With PW91, we obtain for lead zirconium oxide (space group P4mm, no. 99) a calculated minimum direct band gap of 2.693 eV.
Calculations on Pb2HfTiO6 (space group R3m) with DFT-LDA yield a calculated minimum direct band gap of 2.609 eV.
When BN (hexagonal (h-BN), P63/mmc) is measured, the smallest direct gap is 6.4 eV (film, 300 K, photocurrent spectroscopy). With GGA-PBE, we obtain for boron nitride (space group Fmm2, no. 42) (uniaxially strained by +2% along [010], zero transverse strain) a calculated minimum direct band gap of 4.532 eV.
As measured, In0.5Ga1.5O3 (alloy, monoclinic beta-Ga2O3 type (dominant), C2/m) has a band gap of 4.55 eV (film). With GGA-PBEsol, we obtain for ordered In0.5Ga1.5O3 (space group R3, no. 146) a calculated minimum direct band gap of 2.520 eV.